Computed values

Task: estimate the r2SCAN result for ordered BaTe<sub>0.5</sub>Se<sub>2.5</sub> in Cmm2.
Answer: ΔE<sub>f</sub> -1.2 eV per atom

Q: What does r²SCAN+rVV10 give for rhombohedral chromic chloride?
A: The ΔE<sub>f</sub> is -1.6 eV per atom.
In the lab, CrCl3 (hexagonal) shows a formation enthalpy of -563.2 kJ/mol (298 K).

Q: What does r²SCAN+U give for PbVO<sub>4</sub> in I4<sub>1</sub>/a?
A: The B<sub>0</sub> is 108 GPa.

Q: What does r2SCAN give for Ru<sub>2</sub>ZrPb in Fm-3m?
A: The V/N is 17 A^3/atom.

Q: What does r²SCAN+rVV10 give for ordered KHg<sub>0.5</sub>Cd<sub>0.5</sub>F<sub>3</sub> in P2<sub>1</sub>/c?
A: The B<sub>0</sub> is 59 GPa.

Q: What does r2SCAN give for ordered Cs<sub>0.5</sub>Rb<sub>0.5</sub>SnP in P3m1?
A: The G-modulus is 19 GPa and the Young modulus is 47 GPa.

Task: estimate the r2SCAN result for a (001)-oriented surface of Al<sub>2</sub>V<sub>3</sub>O<sub>8</sub> in P4<sub>3</sub>2<sub>1</sub>2.
Answer: surface energy 1.1 J/m²

Q: What does r2SCAN give for copper disulphide in Pbcn?
A: The V/N is 17 A^3/atom.
When CuS2 (P21) is measured, the volume is 15.46 Å³/atom (293 K, diffraction).

Task: estimate the r2SCAN result for Ba3SnGe3Se in C2/m.
Answer: V/N 33 A^3/atom

Q: What does r2SCAN give for NbRe2N2 in P63/mmc?
A: The ΔE<sub>f</sub> is -0.6 eV per atom.

Q: What does r2SCAN give for La<sub>2</sub>Ni<sub>2</sub>Ir in Cmce?
A: The B<sub>0</sub> is 101 GPa.

Q: What does r2SCAN give for the (10-13) surface of NaLiTlMgSbSe4 in P63mc?
A: The surface energy is 0.4 J/m².